DFT results

crystal & symmetry & case & functional & workfunction [eV] & experimental value \\
\hline
ZrSnSe & #129 & (001) surface plane & r2SCAN meta-GGA & 4.64 & - \\
Sc3Se4 & Cmmm & (201) surface & r2SCAN meta-GGA & 3.82 & - \\
IrPtB$_2$ & #51 & (001) surface plane & r2SCAN meta-GGA & 5.05 & - \\
TaIrAs & #62 & (100) surface plane & r2SCAN meta-GGA & 4.17 & - \\
SnNbS2 & R-3m & (01-12) surface & r2SCAN+rVV10 & 4.79 & - \\
NaCaPr6Ni16In16 & C2/m & (001) surface, no spin & DFT (PBEsol) & 2.77 & - \\
YbCN$_2$ & #166 & (10$\bar{1}$0) surface plane & r2SCAN meta-GGA & 3.78 & - \\
CuRuO$_2$ & #166 & (11$\bar{2}$0) surface plane & DFT-LDA & 4.76 & - \\
Ti2Nb4N3Cl5F & P-1 & (001) surface & r2SCAN+D4 & 4.13 & - \\
ScZr$_2$Ni$_2$ & #148 & (2$\bar{1}$$\bar{1}$6) surface plane, no spin & r2SCAN meta-GGA & 3.64 & - \\
IrBe$_3$ & #194 & (21$\bar{3}$0) surface plane & r2SCAN meta-GGA & 4.55 & - \\
Ti2TaO2N & P-6m2 & (11-20) surface & r2SCAN meta-GGA & 3.85 & - \\
SrScZr$_2$N$_4$ & #166 & (01$\bar{1}$8) surface plane & r2SCAN meta-GGA & 1.79 & - \\
Pt4InGe3 & Cmc21 & (110) surface & r2SCAN meta-GGA & 4.42 & - \\
HfNb3Se2 & P21/m & (001) surface & r2SCAN+rVV10 & 3.98 & - \\
SrScIr & P4/nmm & (001) surface & r2SCAN meta-GGA & 2.65 & - \\
Y2C electride & R-3m & (10-17) surface & r2SCAN+rVV10 & 2.95 & Y2C (R-3m): work function 2.9 eV (polycrystal, photoelectron spectroscopy) \\
TiP$_2$ & #140 & (100) surface plane & r2SCAN meta-GGA & 5.67 & - \\
Mo$_2$P & #62 & (210) surface plane & r2SCAN meta-GGA & 4.65 & - \\
TiNb2Co2NiSi3 & P21/c & (011) surface, no spin & r2SCAN meta-GGA & 4.04 & - \\
GdAl$_2$ & #227 & (331) surface plane & r2SCAN meta-GGA & 3.39 & - \\
Zr$_9$Sn$_4$N$_6$ & #166 & (0001) surface plane & r2SCAN meta-GGA & 5.08 & - \\
TaPt5 & Cmmm & (010) surface & r2SCAN meta-GGA & 4.89 & - \\
PdAl$_3$ & #63 & (112) surface plane & r2SCAN meta-GGA & 4.31 & - \\